1. SnWSr₄O₈ (space group P4/mmm, #123): PBEsol ΔE_f -2.53 eV atom⁻¹
2. Pb3ZrTi2O9 (space group Pm): PBEsol (remark: doubtful) average electron effective mass 1.00 m₀
3. LiCuPdLa (space group R3m, #160): r2SCAN+SOC density of states within about 0.2 eV of the Fermi energy 0.456 states/eV per atom, average electron speed at the Fermi level 4.621 10⁵ m/s
4. ZrHf₄S₉Te (space group P3m1, #156), biaxial ε_∥ = -0.5%, (0001) plane: rev-vdW-DF2 density of states within about 0.4 eV of the Fermi energy 0.183 states/eV per atom, elastic strain energy 0.558 meV per atom, mean biaxial stress (tension positive) -0.779 GPa
5. PtCo₄Fe (space group P6/mmm, #191): PBEsol (remark: without LO-TO splitting) top zone-centre optical mode 304 cm⁻¹
6. GaPdCa (space group P2₁/c, #14): r2SCAN (remark: without LO-TO splitting) top zone-centre optical mode 231 cm⁻¹
7. palladium silicide (space group P6₃/mmc, #194), at p = 10 GPa: r2SCAN volumetric strain -4.859 %
8. Fe2Al3 (space group P-3m1): r2SCAN (remark: not the ground state; doubtful) G_H 65.65 GPa, aggregate Young's modulus Y (VRH) 165.0 GPa, C11 204.5 GPa, C12 95.85 GPa, C13 33.60 GPa, C33 282.6 GPa
9. Sn₈CuNi (space group C222, #21): r2SCAN+rVV10 density of states within about 0.2 eV of the Fermi energy 0.367 states/eV per atom
10. Ge2HfSiO8 (space group Pmmm): DD-r2SCANH calculated minimum vertical band gap 4.499 eV
11. MoTe2 (space group P21/m): r2SCAN+D3(BJ) lattice parameter a 6.321 Å, unit-cell edge length b 3.494 Å, theoretical density 7.556 g/cm^3, mean nearest-neighbour (NN) spacing 2.733 Å, angle β between the conventional lattice vectors a and c 93.11 deg, minimum first-shell distance around Te 2.696 Å [experimental value: a = 6.328, b = 3.475, c = 13.861 Å (1T' monoclinic, single crystal, synchrotron XRD, on the paper's own axes), density = 7.67 g/cm³ (β, monoclinic)]
12. Ni₂PtTiSi₄ (space group Pm, #6): LDA density of states within about 0.2 eV of the Fermi energy 0.583 states/eV per atom
13. Pt₂VSSe₅ (space group Cm, #8): r2SCAN+D3(BJ) density of states within about 0.2 eV of the Fermi energy 0.168 states/eV per atom, electron spin polarization in an energy window around E_F 65.65 %, largest local magnetic moment (spin contribution) 1.379 μB
14. NbV2W9 (space group Immm), +5.4% shear strain between [010] and [001]: r2SCAN density of states within about 0.4 eV of the Fermi energy 0.428 states/eV per atom, elastic strain energy 16.22 meV per atom, σ_shear 6.129 GPa
15. HgNaS (space group C2/m, #12): r2SCAN atomic volume 26.1 Å3/atom
16. C₁₂H₁₂Br₂Cl₂CuN₂ (space group P-1, #2), (001) in-plane biaxial strain of +3%, no out-of-plane cell relaxation: N12-SX calculated energy band gap 2.96 eV